Calculated properties

PET-OMat-S (machine-learned potential) predicts that AlAgPtRu [P-43m] has a volume per atom of 15.2 A^3/atom.
In the lab, unstrained Sn (I41/amd) shows a volume of 27.06 Å³/atom (298 K, diffraction). GFN1-xTB (tight binding) predicts that white tin (Sn) (biaxially strained by -0.5% in the (110) plane) has a volume per atom of 22.1 A^3/atom.
PBE gives L12 PtNi3 [Pm-3m] (on the lattice of PtCu3) a DOS within ~0.2 eV of E_F of 1.691 states/eV per atom, an average Fermi velocity of 2.459 10⁵ m/s, a spin polarisation near the Fermi level of -73.27 % and a maximum spin magnetic moment on a single atom of 0.795 Bohr magnetons.
PBE+D3(BJ) gives TiHf2S3Se3 [P3m1] (biaxially strained by -2.4% in the (0001) plane) an out-of-plane strain normal to (0001) of 1.052 %.
MACE-MPA-0+D3(BJ) (machine-learned potential) gives AlB7N8 [Cmm2] (-1.5% [100] uniaxial strain) (remark: doubtful: it relaxed to a cell whose proportions differ from the given one's by over 8%) a volume per atom of 10.3 A^3/atom.
When unstrained AgBr (Fm-3m) is measured, the electron mass is 0.215 m_e. PBE gives AgBr [F-43m] (+1.5% biaxial strain in the (001) plane, other dimensions held) a m_e* of 0.22 m0.
PBE+U gives CuCoCrO4 [Cmcm] a formation energy of -1.38 eV per atom.
PBEsol predicts that Cu5Au3Sb8 [P-3m1] has a volume per atom of 20.4 A^3/atom.
LDA predicts that PdPt2Ni [Pmmm] (-3.6% uniaxial strain along [010], other dimensions held) (remark: doubtful) has an E_strained − E_unstrained of 19.28 meV/atom and an applied uniaxial stress (σ > 0 for tension) of -13.07 GPa.
Vashishta (force field) predicts that SiO2 [P6222] (+0.5% uniaxial strain along [0001]) has an E_strained − E_unstrained of 0.057 meV/atom and an applied uniaxial stress (σ > 0 for tension) of 0.297 GPa.
PBE predicts that AlGaSc2N4 [Cm] (biaxially strained by -1.5% in the (001) plane) has a lattice constant a of 10.07 Å, a unit cell dimension b of 3.038 Å, a cell length c of 5.421 Å, a mass density of 4.911 g/cm3, an average distance from each atom to its closest neighbor of 2.100 Å and a minimum first-shell distance around N of 2.053 Å.
PBE predicts that a freestanding sheet of AlN has a conduction band minimum below the vacuum level of 2.41 eV.
PBEsol gives NbPb2YO6 [Amm2] (in the LaPb2NbO6 lattice) an average distance from each atom to its closest neighbor of 2.065 Å and a ⟨d⟩ from the Y site to its 6 NNs of 2.339 Å.
LDA gives Pb4SnSe5 [I4/mmm] a formation energy of -0.57 eV per atom.
HSE03 predicts that InGe2SbTe5 [P3m1] has a calculated E_gap of 0.32 eV.
PET-OMat-S (machine-learned potential) predicts that Cd6S3Se2Te [Cm] has a B_0 of 46 GPa.